Q: What does DFT (PBEsol) give for NaFeF3 (space group #63) (+1% uniaxial strain along [010])?
A: The theoretical electronic band gap is 0.00 eV.

Q: What does SCAN give for Al2Ga2Sb3As (space group #156)?
A: The theoretical electronic band gap is 0.23 eV.

Task: estimate the WC result for Rb2SrCdBi2 (space group #115) (remark: doubtful: the gap is so narrow that the bands may be crossed or inverted).
Answer: theoretical electronic band gap 0.09 eV

Task: estimate the DFT (r2SCAN) result for Hg7Se5Te2 (space group #160) (-1.5% biaxial strain in the (0001) plane).
Answer: theoretical electronic band gap 0.00 eV

Task: estimate the MS2 result for Nb2TaMo6 (space group C2/m) (-4.5% uniaxial strain along [100]).
Answer: theoretical electronic band gap 0.00 eV

Q: What does GW (G0W0 from r2SCAN) give for Ga4BPAs4 (space group #44) (+2% biaxial strain in the (100) plane)?
A: The theoretical electronic band gap is 0.88 eV.

Q: What does PBEsol+DMFT give for Sc2MnC2 (space group #12)?
A: The theoretical electronic band gap is 0.00 eV.

Task: estimate the PBE0-1/3 result for Cu4InGaAl2S8 (space group #38) (+2% uniaxial strain along [100]).
Answer: theoretical electronic band gap 3.24 eV

Q: What does hybrid DFT (HSE06) give for Pd3PtNi6 (space group #6) (Pm order with 18% unlike pairs)?
A: The theoretical electronic band gap is 0.00 eV.

Q: What does hybrid DFT (HSE06) give for AgInSiSe4 (space group #82)?
A: The theoretical electronic band gap is 2.28 eV.

Q: What does hybrid DFT (HSE06) give for Y4PtNi3 (space group #139)?
A: The theoretical electronic band gap is 0.00 eV.

Q: What does evGW0@r2SCAN give for C12H10I2ZnN2O4 (space group P-1)?
A: The theoretical electronic band gap is 4.24 eV.

Q: What does Hartree-Fock give for SnPb3STe3 (space group #156)?
A: The theoretical electronic band gap is 5.13 eV.

Task: estimate the hybrid DFT (HSE06) result for LaAuAg (space group #107) (on the lattice of HfAuAg).
Answer: theoretical electronic band gap 0.00 eV

Q: What does CAM-B3LYP give for Lu2S3 (space group #62)?
A: The theoretical electronic band gap is 4.29 eV.
When Lu2S3 (R-3c) is measured, the band gap is 3.44 eV (295 K, optical absorption edge).

Q: What does DFT-LDA give for Co2AgRu4 (space group #44)?
A: The theoretical electronic band gap is 0.00 eV.

Task: estimate the hybrid DFT (HSE06) result for TaPt6Sn (space group #123) (on the lattice of TaPt6Ga).
Answer: theoretical electronic band gap 0.00 eV

Task: estimate the r2SCANh result for Li2HPS4 (space group #1) (-3% uniaxial strain along [100], other dimensions held).
Answer: theoretical electronic band gap 3.61 eV

Q: What does GW (G0W0 from PBEsol) give for Tl3AsSe3 (space group #160) (+2.25% uniaxial strain along [1-100], other dimensions held)?
A: The theoretical electronic band gap is 0.95 eV.
As measured, unstrained Tl3AsSe3 (R3m) has a band gap of 1.3 eV.

Q: What does B3LYP give for Pb5SnSe6 (space group #164) (+3% biaxial strain in the (11-20) plane)?
A: The theoretical electronic band gap is 0.92 eV.

Q: What does B3PW91 give for SnO (space group Pmn21)?
A: The theoretical electronic band gap is 2.52 eV.
Experimentally, SnO (P4/nmm) has a band gap of 0.7 eV (indirect, optical absorption).

Task: estimate the hybrid DFT (HSE06) result for Hf2Co3Si (space group #194).
Answer: theoretical electronic band gap 0.00 eV

Q: What does SOGGA give for Ag2CdGeSe3Te (space group #8) (+0.5% uniaxial strain along [100])?
A: The theoretical electronic band gap is 0.00 eV.

Task: estimate the OFR2 result for Ge2SnO4 (space group #12).
Answer: theoretical electronic band gap 1.72 eV

Task: estimate the DFT (r2SCAN) result for BaGa2GeO6 (space group R-3) (R-3 order with 67% unlike pairs).
Answer: theoretical electronic band gap 4.06 eV

Task: estimate the hybrid DFT (HSE06) result for CdO (space group #225) (+2% biaxial strain in the (001) plane) (remark: doubtful).
Answer: theoretical electronic band gap 0.75 eV
As measured, unstrained CdO (Fm-3m) has a band gap of 0.8 eV.

Task: estimate the HSEsol result for TaNbPd4 (space group Cmmm) (+2% biaxial strain in the (001) plane).
Answer: theoretical electronic band gap 0.00 eV

Q: What does DFT (r2SCAN) give for GeSn11 (space group #157) (+3% shear strain between [0001] and [1-100])?
A: The theoretical electronic band gap is 0.00 eV.

Task: estimate the WC result for matlockite-type BaFBr.
Answer: theoretical electronic band gap 4.69 eV
In experiments on it, the band gap is 8.3 eV (excitation spectrum threshold).

Q: What does DFT (PBEsol) give for PdAgZnAl (space group #129)?
A: The theoretical electronic band gap is 0.00 eV.

Task: estimate the HISS result for TaCoSe5 (space group Cmcm) (+1.5% uniaxial strain along [100]).
Answer: theoretical electronic band gap 0.00 eV

Q: What does DFT-LDA give for NbSn2S2Se4 (space group P3m1)?
A: The theoretical electronic band gap is 0.00 eV.